Experiment gives InP (P63mc) a band gap of 1.42 eV (nanostructure, 300 K, photoluminescence). GW (G0W0 from LDA) predicts that wurtzite indium phosphide (#186) (+2.25% shear strain between [11-20] and [1-100]) has a calculated E$_{g}$^dir of 0.960 eV.

DFT-PBEsol gives Sr$_{2}$MgGe$_{2}$O$_{7}$ (#113) (+0.5% uniaxial strain along [001]) a calculated E$_{g}$^dir of 3.724 eV.

DFT (LDA) predicts that SiH (#164) has a calculated E$_{g}$^dir of 1.878 eV.

PBE0@PBE gives cesium thallium lead fluoride (CsTlPb$_{2}$F$_{6}$) (#146) (-1% biaxial strain in the (0001) plane) a calculated E$_{g}$^dir of 5.726 eV.

hybrid DFT (HSE06) predicts that ScSbSTe2 (R3m) has a calculated E$_{g}$^dir of 1.520 eV.

GW (G0W0 from PBE) gives AlBN$_{2}$ (#115) (+3.6% shear strain between [100] and [001]) a calculated E$_{g}$^dir of 4.486 eV.

HSE06+D3(BJ)-ATM gives HgZn3S3Te (Cm) (+1.5% uniaxial strain along [001]) a calculated E$_{g}$^dir of 0.877 eV.

Experimentally, BN (hexagonal (h-BN), P63/mmc) has a smallest direct gap of 6.4 eV (film, 300 K, photocurrent spectroscopy). GW (G0W0 from PBE) gives zinc blende boron nitride (+1% biaxial strain in the (001) plane) a calculated E$_{g}$^dir of 10.72 eV.

HSE06@PBE gives Bi$_{2}$Sb$_{2}$Se$_{3}$Te$_{3}$ (#8) a calculated E$_{g}$^dir of 0.496 eV.

PBE0 predicts that InSbTe$_{3}$ (#8) has a calculated E$_{g}$^dir of 1.712 eV.

Experimentally, unstrained SnO2 (P42/mnm) has a band gap of 3.6 eV (bulk). mBJ predicts that tetragonal rutile tin dioxide (-1% biaxial strain in the (001) plane) has a calculated E$_{g}$^dir of 2.946 eV.

Experimentally, In2Te3 (F-43m) has a smallest direct gap of 1.14 eV (298 K). mBJ gives In2Te3 (Cc) a calculated E$_{g}$^dir of 1.044 eV.

HSEsol gives TiNiSi (F-43m) (+0.8% uniaxial strain along [111]) a calculated E$_{g}$^dir of 1.706 eV.

DFT-PBE gives RbLiPb2Cl6 (P4/mmm) a calculated E$_{g}$^dir of 2.176 eV.

PBE+U+D3 gives Cd$_{2}$SnGeO$_{6}$ (#146) a calculated E$_{g}$^dir of 0.865 eV.

HSE06@PBE gives gallium aluminum phosphide (GaAl$_{2}$P$_{3}$) (#44) a calculated E$_{g}$^dir of 2.633 eV.